{"compound": "WMoP2Cl2", "space_group": "P-6m2", "method": "PBE+D3(BJ)", "DOS within ~0.2 eV of EF [states/eV per atom]": 0.673}
{"compound": "GaScBN3", "space_group": "P3m1", "method": "GGA-PBE", "volume [A^3/atom]": 10.7}
{"compound": "MoWS2Se2", "space_group": "P3m1", "method": "r²SCAN", "remark": "doubtful: it includes the strain energy of another functional's geometry", "enthalpy of formation [eV/atom]": -0.81}
{"compound": "CrAl3O6", "space_group": "R3", "system": "3 GPa", "method": "GGA-PBE", "highest spin moment of any atom [μB]": 2.376}
{"compound": "ordered Cd0.8Zn0.2O", "space_group": "I4/m", "method": "GGA-PBEsol", "calculated VBM–CBM gap [eV]": 0.00, "measured": "Cd0.8Zn0.2O (alloy, Fm-3m): optical gap 2.52 eV (film, Optical gap)"}
{"compound": "ScTaFe3Pt3", "space_group": "P-4m2", "system": "(001) plane strained biaxially by -1%", "method": "AM05", "magnetization M [Bohr magnetons per atom]": 0.71}
{"compound": "ZnCd2WN4", "space_group": "Pc", "method": "r²SCAN", "cell length a [Å]": 5.613, "cell length b [Å]": 5.883, "c [Å]": 8.877, "ρ [g/cm³]": 7.704, "mean nearest-neighbor separation [Å]": 1.991, "lattice angle β of the conventional cell [deg]": 128.8}
{"compound": "Hg2Zn2S3Se", "space_group": "P3m1", "system": "(11-20) plane strained biaxially by -1.2%", "method": "LDA", "energy relative to the unstrained structure [meV atom⁻¹]": 1.777, "mean biaxial stress (tension positive) [GPa]": -1.031}
{"compound": "Ru3Co2Cu", "space_group": "Pm", "system": "uniaxial [010] strain of -3%", "method": "GGA-PBE", "cell length a [Å]": 4.531, "cell length b [Å]": 2.554, "c [Å]": 6.470, "ρ [g/cm³]": 10.75, "mean nearest-neighbor separation [Å]": 2.526, "shortest bond length from Co to its first coordination sphere [Å]": 2.495}
{"compound": "ordered Hg0.5Zn0.5S", "space_group": "P3m1", "system": "strained +4.5% in shear between [1-100] and [11-20]", "method": "HSE06@PBE", "calculated lowest direct band-gap energy E_dir [eV]": 1.186}
{"compound": "MgGeO3", "space_group": "C2/m", "method": "WC", "calculated lowest direct band-gap energy E_dir [eV]": 2.640, "measured": "MgGeO3 (Pbca): optical gap 5.68 eV (polycrystal, 295 K, diffuse reflectance)"}
{"compound": "FeSeS", "space_group": "Pmn21", "system": "+2.4% biaxial strain in the (100) plane", "method": "GGA-PBEsol", "cell length a [Å]": 3.409, "cell length b [Å]": 4.674, "c [Å]": 5.662, "ρ [g/cm³]": 6.143, "mean nearest-neighbor separation [Å]": 2.280, "shortest bond length from S to its first coordination sphere [Å]": 2.251}
{"compound": "α-Zr", "space_group": "P63/mmc", "method": "GGA-PBEsol", "elastic constant C33 [GPa]": 172.8, "elastic constant C44 [GPa]": 22.25, "Poisson's ratio from the Hill-averaged bulk and shear moduli": 0.357, "polycrystalline longitudinal sound velocity [km/s]": 4.564, "transverse wave speed cT in a polycrystalline solid [km/s]": 2.151, "Debye characteristic temperature from elastic data [K]": 255.3, "measured": "C33 165 GPa (hexagonal, single crystal, 298 K), C44 32.14 GPa (hcp, single crystal, 298 K), Poisson's ratio 0.34 (298 K), longitudinal speed of sound 4.692 km/s (hcp, polycrystal, 97.6% purity, textured), transverse speed of sound 2.25 km/s (polycrystal, 293 K), Debye temperature 288 K (hexagonal)"}
{"compound": "NaTiSSe", "space_group": "Pmm2", "system": "(001) plane strained biaxially by +3%", "method": "HSE", "magnetization M [Bohr magnetons per atom]": 0.25}
{"compound": "Ba2ScTaO6", "space_group": "P4/mmm", "system": "(110) plane strained biaxially by +1.5%", "method": "GGA-PBE", "cell length a [Å]": 4.152, "c [Å]": 8.549, "ρ [g/cm³]": 6.722, "mean nearest-neighbor separation [Å]": 2.202, "shortest bond length from O to its first coordination sphere [Å]": 1.975, "distance from O to its farthest first-shell neighbor [Å]": 2.076}
{"compound": "InGaAl2N4", "space_group": "Cm", "system": "uniaxial [010] strain of -1.2%", "method": "GGA-PBEsol", "cell length a [Å]": 11.91, "cell length b [Å]": 3.187, "c [Å]": 5.627, "ρ [g/cm³]": 5.185, "mean nearest-neighbor separation [Å]": 1.925, "shortest bond length from Ga to its first coordination sphere [Å]": 1.921}
{"compound": "ordered Cd0.25Zn0.75S", "space_group": "Pm", "system": "(100) plane strained biaxially by -0.8%", "method": "GGA-PBEsol", "static dielectric constant κ": 9.0}
{"compound": "Zn2TaNb3Ge4Sb2", "space_group": "I4mm", "method": "GGA-PBEsol", "enthalpy of formation [eV/atom]": -0.12}
{"compound": "CrF3", "space_group": "R-3c", "system": "(0001) plane strained biaxially by +3.6%", "method": "r²SCAN", "volume [A^3/atom]": 12.1}
{"compound": "cubic Laves phase CaPd2", "system": "3 GPa", "method": "GGA-PBE", "calculated VBM–CBM gap [eV]": 0.00}
{"compound": "MnNiAg2", "space_group": "P4/mmm", "method": "GGA-PBEsol", "magnetization M [Bohr magnetons per atom]": 1.06}
{"compound": "TaMo2GeSi5", "space_group": "Cm", "method": "revTPSS", "DOS within ~0.2 eV of EF [states/eV per atom]": 0.303}
{"compound": "Al3GaSb2As2", "space_group": "Cmm2", "system": "(001) plane strained biaxially by +2.4%", "method": "LDA", "effective mass of electrons [mₑ]": 0.12}
{"compound": "Cu2CdSnO4", "space_group": "P-3m1", "system": "(0001) plane strained biaxially by +0.75%", "method": "GGA-PBEsol", "volume [A^3/atom]": 14.6}
{"compound": "wurtzite BeTe", "space_group": "P63mc", "method": "GW (G0W0@PBE)", "calculated VBM–CBM gap [eV]": 3.12, "measured": "BeTe (F-43m): band gap 2.8 eV (indirect)"}
{"compound": "YScIn2N4", "space_group": "Fmmm", "system": "+3% uniaxial strain along [010], other dimensions held", "method": "GGA-PBE", "harmonic mean of the directional hole effective masses [mₑ]": 0.492, "energy relative to the unstrained structure [meV atom⁻¹]": 7.915, "uniaxial stress (+ tensile, − compressive) [GPa]": 6.240}
{"compound": "HfNbO4", "space_group": "P-4m2", "system": "uniaxial [110] strain of -3.6%", "method": "revTPSS", "calculated VBM–CBM gap [eV]": 0.00}
{"compound": "Hf4CN3", "space_group": "Cmmm", "system": "+3% uniaxial strain along [100]", "method": "GGA-PBEsol", "volume [A^3/atom]": 11.7}
{"compound": "TaWTe4", "system": "freestanding sheet", "method": "GGA-PBEsol", "enthalpy of formation [eV/atom]": -0.16}
{"compound": "ZrPtS2Se2", "space_group": "C2/m", "method": "optB88-vdW", "remark": "doubtful: it includes the strain energy of another functional's geometry", "enthalpy of formation [eV/atom]": -0.93}
{"compound": "AlP", "space_group": "R-3m", "system": "lattice parameters set to GaP values", "method": "GGA-PBE", "mean nearest-neighbor separation [Å]": 2.304, "average nearest-neighbor distance at the 4-coordinate Al site [Å]": 2.433}
{"compound": "Cd4Te3Se", "space_group": "P-43m", "system": "+0.5% biaxial strain in the (111) plane", "method": "GLLB-SC", "calculated lowest direct band-gap energy E_dir [eV]": 1.075}